DFT results

crystal & symmetry & system & method & remark & result & experiment \\
\hline
Sr$_{2}$TiTaO$_{6}$ & P4/mmm & - & optB88-vdW & - & volume 12.8 Å³/atom & - \\
SnCdSSe & R3m & - & DFT (PBE) & doubtful: it includes the strain energy of another functional's geometry & formation energy -0.41 eV/atom & - \\
ordered Ta$_{0.5}$Nb$_{0.5}$P & Imm2 & +4.5% shear deformation between [010] and [001] & DFT (PBE) & - & energy relative to the unstrained cell 10.48 meV/atom; shear stress 4.883 GPa & - \\
ordered Mg$_{0.5}$Zn$_{0.5}$O & Cm & - & DFT-LDA & - & lattice constant a 11.58 Å; lattice constant b 3.233 Å; lattice constant c 7.571 Å; density 4.408 g/cm³; mean distance to the nearest neighbour 1.948 Å; β of the conventional cell 104.0 ° & - \\
gamma-TiCu & P4/nmm & +0.75% uniaxial strain along [110] & WC & - & density of states within about 0.2 eV of the Fermi level 0.623 states/eV per atom; mean Fermi velocity 3.792 10⁵ m/s & - \\
GaSBr & Pmmn & uniaxially strained by -3.6% along [010], zero transverse strain & revPBE+D3 & - & energy relative to the unstrained cell 8.672 meV/atom; uniaxial stress, positive in tension -3.394 GPa & - \\
BaMgS$_{2}$ & R$\bar{3}$m & - & PW91 & - & formation energy -1.68 eV/atom & - \\
w-BN & P63mc & +1.6% biaxial strain in the (11-20) plane & DFT (PBE) & - & computed smallest direct gap 8.008 eV & BN (hexagonal (layered), P63/mmc): smallest direct gap 6.42 eV (film, 300 K, photocurrent excitation spectroscopy) \\
CuGaOTe & R3m & external pressure of 2 GPa & DFT (PBE) & - & density of states within about 0.2 eV of the Fermi level 0.391 states/eV per atom & - \\
B3P2As & I-4m2 & - & HSE06@PBE & - & computed smallest direct gap 1.837 eV & - \\
CaMgOS & R3m & external pressure of 2.5 GPa & HSE06@PBE & - & computed smallest direct gap 3.359 eV & - \\
PtPd4 & R-3m & - & DFT (PBEsol) & - & volume 14.6 Å³/atom & - \\
TiO2 & Pnma & - & Buckingham (force field) & doubtful: it relaxed to a cell whose proportions differ from the given one's by over 8% & volume 17.2 Å³/atom & TiO2 (P42/mnm): volume 10.38 Å³/atom (diffraction) \\
Pb$_{2}$ZrRuO$_{6}$ & I4mm & - & DFT (PBE) & doubtful: it includes the strain energy of another functional's geometry & formation energy -1.70 eV/atom & - \\
GaAl3PAs3 & Cm & +0.8% uniaxial strain along [010] & GFN1-xTB (tight binding) & - & energy relative to the unstrained cell 0.358 meV/atom; uniaxial stress, positive in tension 0.651 GPa & - \\
AgCu$_{3}$O$_{2}$ & R$\bar{3}$m & - & DFT (PBEsol) & - & lowest optical phonon at the zone centre (negative if imaginary) 80.85 cm⁻¹ & - \\
HfSn3S7Se & Pm & - & SevenNet-0+D3(BJ) (machine-learned potential) & - & formation energy -0.80 eV/atom & - \\
Be$_{3}$MnAu$_{3}$Li & R3 & - & DFT (PBEsol) & - & density 10.98 g/cm³; mean distance to the nearest neighbour 2.427 Å; lattice constant a 6.836 Å; lattice constant c 7.618 Å; mean distance from the Li site to its 10 nearest neighbours 2.636 Å & - \\
IrCo & R$\bar{3}$m & - & DFT (r2SCAN) & not the ground state & density of states within about 0.2 eV of the Fermi level 1.150 states/eV per atom; mean Fermi velocity 3.987 10⁵ m/s; spin polarisation near the Fermi level -47.99 %; largest spin moment on one atom 2.096 μB & - \\
SnPtSe$_{4}$ & - & 2D form, biaxial in-plane strain ε = +2.4% & DFT (PBEsol) & - & ionization energy 5.62 eV & - \\
NiSi$_{2}$ & I4/mmm & - & DFT (PBEsol) & - & volume 12.6 Å³/atom & NiSi2 (Fm-3m): volume 13.17 Å³/atom (diffraction) \\
FePd$_{3}$ & Pmmm & fixed FeCo$_{3}$ cell & SCAN & - & net magnetic moment 0.97 μB/atom & unstrained FePd3 (Cu3Au type (L1_2), Pm-3m): saturation moment per atom 0.975 μB \\
Sn & Pm$\bar{3}$m & - & GFN1-xTB (tight binding) & - & elastic constant C11 269.0 GPa; elastic constant C12 1.49 GPa; elastic constant C44 -0.67 GPa & - \\
HfSnPtSe$_{6}$ & P3m1 & - & SevenNet-0+D3(BJ) (machine-learned potential) & without LO-TO splitting & highest zone-center phonon frequency 208 cm-1 & - \\